Calculated properties

wurtzstannite Cu2ZnSnS4 by HSE (remark: without LO-TO splitting) -> highest optical phonon frequency at Γ 366 1/cm [experimental value: Cu2ZnSnS4 (I-4): highest zone-centre phonon = 352 cm⁻¹ (single crystal, polarised Raman scattering)]
BaTiOF4 (space group No. 29) by HSE (remark: without LO-TO splitting) -> highest optical phonon frequency at Γ 919 1/cm
BiCoTeO6 (space group P-31c) by r2SCAN+U (remark: without LO-TO splitting) -> highest optical phonon frequency at Γ 713 1/cm
NdZn3P3 (space group No. 194) by HSE (remark: without LO-TO splitting) -> highest optical phonon frequency at Γ 354 1/cm
CaV2O6 (space group No. 12) by r2SCANh (remark: without LO-TO splitting) -> highest optical phonon frequency at Γ 1027 1/cm [experimental value: highest zone-centre phonon = 958 cm⁻¹ (powder, Raman spectroscopy)]
GaAl2N3 (space group No. 36) by r²SCAN (remark: without LO-TO splitting) -> highest optical phonon frequency at Γ 735 1/cm
NiMnO2(OH) (space group No. 36) by r²SCAN (remark: without LO-TO splitting) -> highest optical phonon frequency at Γ 2972 1/cm
ZnInGaSe4 (space group No. 82) by r2SCANh (remark: without LO-TO splitting) -> highest optical phonon frequency at Γ 252 1/cm
stannite-type Cu2CdSiTe4 by r2SCANh (remark: without LO-TO splitting) -> highest optical phonon frequency at Γ 362 1/cm
ZnO (space group F-43m) by r2SCAN+rVV10 (remark: without LO-TO splitting) -> highest optical phonon frequency at Γ 398 1/cm [experimental value: ZnO (P63mc): highest zone-centre phonon = 551.7 cm⁻¹ (single crystal, 10 K, inelastic neutron scattering)]
Ca2Sn3O8 (space group C2/m) by r²SCAN (remark: without LO-TO splitting) -> highest optical phonon frequency at Γ 629 1/cm
CsErZnSe3 (space group No. 63) by HSEsol (remark: without LO-TO splitting) -> highest optical phonon frequency at Γ 240 1/cm
Hf2TiO6 (space group P42/mnm) by r2SCAN0 (remark: without LO-TO splitting) -> highest optical phonon frequency at Γ 835 1/cm
Ba3TiO5 (space group No. 140) by r2SCAN0 (remark: without LO-TO splitting) -> highest optical phonon frequency at Γ 805 1/cm
SiSe2 (space group P21/c) by r2SCAN+D4 (remark: without LO-TO splitting) -> highest optical phonon frequency at Γ 496 1/cm [experimental value: SiSe2 (bulk chain structure of edge-sharing tetrahedra, Ibam): highest zone-centre phonon = 515 cm⁻¹ (Raman)]
ZnAlSbTe (space group No. 31) by r2SCANh (remark: without LO-TO splitting) -> highest optical phonon frequency at Γ 339 1/cm
Ca2MoO5 (space group C2) by r2SCANh (remark: without LO-TO splitting) -> highest optical phonon frequency at Γ 839 1/cm
Lu2Mo3O12 (space group Pbcn) by HSE (remark: without LO-TO splitting) -> highest optical phonon frequency at Γ 1021 1/cm
chalcopyrite LiAlTe2 by B3LYP (remark: without LO-TO splitting) -> highest optical phonon frequency at Γ 332 1/cm
chalcopyrite CdSiAs2 (space group I-42d) by r²SCAN (remark: without LO-TO splitting) -> highest optical phonon frequency at Γ 386 1/cm
MgZnO2 (space group R-3m) by HSE (remark: without LO-TO splitting) -> highest optical phonon frequency at Γ 564 1/cm
rock-salt BaO (space group No. 225) by r²SCAN (remark: without LO-TO splitting) -> highest optical phonon frequency at Γ 103 1/cm [experimental value: highest zone-centre phonon = 146 cm⁻¹ (infrared TO mode)]
CuGaSnSe4 (space group I-4) by r²SCAN (remark: without LO-TO splitting) -> highest optical phonon frequency at Γ 241 1/cm
In2SiO5 (space group No. 15) by HSE (remark: without LO-TO splitting) -> highest optical phonon frequency at Γ 1020 1/cm
BaGa2GeSe6 (space group P1) by r2SCANh (remark: without LO-TO splitting) -> highest optical phonon frequency at Γ 297 1/cm
InGaN2 (space group No. 122) by r2SCANh (remark: without LO-TO splitting) -> highest optical phonon frequency at Γ 664 1/cm
Lu2MoO6 (space group C2/c) by r2SCANh (remark: without LO-TO splitting) -> highest optical phonon frequency at Γ 898 1/cm
BaSmCuS3 (space group Cmcm) by r2SCANh (remark: without LO-TO splitting) -> highest optical phonon frequency at Γ 322 1/cm
Sc2TeO6 (space group No. 150) by r²SCAN (remark: without LO-TO splitting) -> highest optical phonon frequency at Γ 780 1/cm
ZnAl2Te4 (space group No. 82) by r²SCAN (remark: without LO-TO splitting) -> highest optical phonon frequency at Γ 326 1/cm
ZnNi9O10 (space group No. 2) by r2SCAN+U (remark: without LO-TO splitting) -> highest optical phonon frequency at Γ 547 1/cm
tetragonal garnet CaGeO3 by r2SCANh (remark: without LO-TO splitting) -> highest optical phonon frequency at Γ 838 1/cm